Within r2SCAN, Ir2Hg5 [C2/m] (at the lattice parameters of Ir2Ag5) is found to have a density of states within about 0.2 eV of the Fermi level of 0.547 states/eV per atom.

Within mBEEF, HfRu3B [Pm-3m] is found to have a volume of 13.4 Å³/atom.

Within PBEsol, wurtzite BeO [P63mc] (-1% uniaxial strain along [11-20]) is found to have a theoretical band gap of 7.56 eV. In experiments on unstrained BeO (wurtzite, P63mc), the band gap is 10.6 eV.

NaMg4PAs2 [P4/mmm] was studied in PBEsol (remark: doubtful), where its hole mass (harmonic mean over directions) equals 0.449 m_e.

MgYAg2 [Fm-3m] was studied in N12-SX, where its theoretical band gap equals 0.00 eV.

Within MACE-MPA-0 (machine-learned potential), LaEu3Fe4C4 [I4mm] (remark: doubtful: it relaxed to a cell whose proportions differ from the given one's by over 8%) is found to have a volume of 17.2 Å³/atom.

MnTe [F-43m] was studied in r2SCAN, where its volume equals 32.5 Å³/atom. Measurements on MnTe (P63/mmc) find a volume of 25.25 Å³/atom (diffraction).

PtF2Br2 [Cmmm] was studied in HSE06+D3(BJ), where its electron effective mass equals 0.62 m_e.